crystal, space group, case, theory, cell volume per atom [Å³ per atom], experimental value
La2LuAlO6, "C2/m, #12", -, DFT (PBEsol), 12.6, -
Pt2Pd2GeSi3, "Pm, #6", -, DFT (PBEsol), 15.3, -
Ga3N2Sb, "P3m1, #156", -, DFT (PBEsol), 16.0, -
InGa3O6, "Cm, #8", +1% biaxial strain in the (010) plane, SevenNet-l3i5 (machine-learned potential), 12.1, -
SrCuHfO4, "I4mm, #107", at 7.5 GPa, DFT (PBEsol), 11.6, -
LaGa2N3, "P-3m1, #164", -, r2SCAN meta-GGA, 12.2, -
monoclinic NaOH, "P2_1/m, #11", -, r2SCAN meta-GGA, 10.5, volume 10.98 Å³/atom (diffraction)
NaLuO2, "I4_1/amd, #141", +0.75% biaxial strain in the (001) plane, PET-OMat-S (machine-learned potential), 13.0, -